First-principles data

TmAgS2 in Pnma by HSE (remark: 4f levels left out) => computed smallest direct gap 3.09 eV
Al8C3N4 in R3m by HSE => computed smallest direct gap 2.04 eV
rhombohedral Hg3(BF4)2S2 in No. 166 by HSE06+D3 => computed smallest direct gap 5.18 eV, density 4.94 g cm⁻³
triclinic thallium hafnium oxide Tl4Hf3O12 in No. 2 by HSE => computed smallest direct gap 2.62 eV, computed electronic band gap Eg with SOC included 2.52 eV
triclinic Sr2CuO2(O2) in No. 2 by r²SCAN+U+rVV10 => computed smallest direct gap 1.84 eV
Ca3Si2O7 in Ima2 by HSE => computed smallest direct gap 6.48 eV
monoclinic silver magnesium gallium telluride AgMg3GaTe5 in No. 4 by HSE => computed smallest direct gap 2.02 eV, computed electronic band gap Eg with SOC included 1.79 eV
CuHg2Be2GaTe6 in P21 by HSE => computed smallest direct gap 1.43 eV
monoclinic KSi2P3 in No. 15 by HSE => computed smallest direct gap 1.76 eV
spinel Y2ZnSe4 by HSE => computed smallest direct gap 1.06 eV, computed electronic band gap Eg with SOC included 0.91 eV
triclinic Li4Mg2GeSi3Te4S8 in No. 1 by r²SCANh => computed smallest direct gap 2.76 eV, computed electronic band gap Eg with SOC included 2.58 eV, density 3.13 g cm⁻³, energy relative to competing phases 60 meV atom⁻¹
orthorhombic copper indium selenide CuInSe2 in No. 33 by r²SCAN+rVV10 => computed smallest direct gap 0.07 eV; vs expt.: CuInSe2 (chalcopyrite, I-42d): band gap = 1.01 eV (quoted experimental gap-composition relation)
orthorhombic Sr10As2Se7 in No. 58 by HSE => computed smallest direct gap 1.64 eV, computed electronic band gap Eg with SOC included 1.60 eV
monoclinic Zn5Te4Se in No. 4 by HSE => computed smallest direct gap 2.25 eV
Tl2Pt2O7 pyrochlore by HSE => computed smallest direct gap 1.92 eV, computed electronic band gap Eg with SOC included 1.69 eV
V2O5 in P21/m by r²SCAN+rVV10 => computed smallest direct gap 2.11 eV; vs expt.: V2O5 (Pmmn): smallest direct gap = 2.3 eV (powder, diffuse reflectance)
orthorhombic Zn3(OH)2Se2 in No. 43 by HSE => computed smallest direct gap 1.90 eV, computed electronic band gap Eg with SOC included 1.78 eV
tetragonal scandium aluminum phosphide ScAlP2 in No. 122 by HSE06+D3 => computed smallest direct gap 2.21 eV, density 2.50 g cm⁻³, energy relative to competing phases 410 meV atom⁻¹
K2TeO4 in Pnma by r²SCAN => computed smallest direct gap 3.34 eV
tetragonal Tl2Si2O7 in No. 92 by r²SCAN => computed smallest direct gap 1.74 eV
Ti3B8O6N8 in P-3 by HSE => computed smallest direct gap 1.01 eV
Ba2NbN3 in C2/c by HSE => computed smallest direct gap 2.97 eV, computed electronic band gap Eg with SOC included 2.95 eV, density 5.65 g cm⁻³, energy relative to competing phases -120 meV atom⁻¹
MgCd3I8 in P63mc by HSE06+D3 => computed smallest direct gap 3.12 eV, density 5.65 g cm⁻³, energy relative to competing phases 3 meV atom⁻¹
Ag2CuAsSe4 in I-4 by HSE => computed smallest direct gap 0.41 eV, computed electronic band gap Eg with SOC included 0.35 eV
tetragonal GeSi9 in No. 82 by HSE => computed smallest direct gap 1.83 eV, computed electronic band gap Eg with SOC included 1.09 eV
Mg3Se2S in Cc by HSEsol => computed smallest direct gap 3.74 eV, computed electronic band gap Eg with SOC included 3.65 eV, density 2.95 g cm⁻³, energy relative to competing phases 45 meV atom⁻¹
trigonal lithium lead gallium fluoride LiPbGaF6 in No. 163 by PBE0 => computed smallest direct gap 7.44 eV, density 5.33 g cm⁻³
tetragonal mercury zinc telluride HgZnTe2 in No. 122 by HSE => computed smallest direct gap 0.96 eV, computed electronic band gap Eg with SOC included 0.66 eV, density 6.78 g cm⁻³, energy relative to competing phases 4 meV atom⁻¹
monoclinic lanthanum copper oxide La15CuO24 in No. 5 by HSEsol => computed smallest direct gap 2.77 eV, computed electronic band gap Eg with SOC included 2.73 eV, density 5.92 g cm⁻³, energy relative to competing phases 64 meV atom⁻¹
trigonal barium aluminum selenide Ba7Al2Se9 in No. 149 by r²SCANh => computed smallest direct gap 2.41 eV, computed electronic band gap Eg with SOC included 2.33 eV, density 4.39 g cm⁻³
cubic HgF2 by HSE => computed smallest direct gap 2.90 eV, computed electronic band gap Eg with SOC included 2.47 eV
orthorhombic CdSiN2 in No. 33 by HSE => computed smallest direct gap 3.35 eV, computed electronic band gap Eg with SOC included 2.80 eV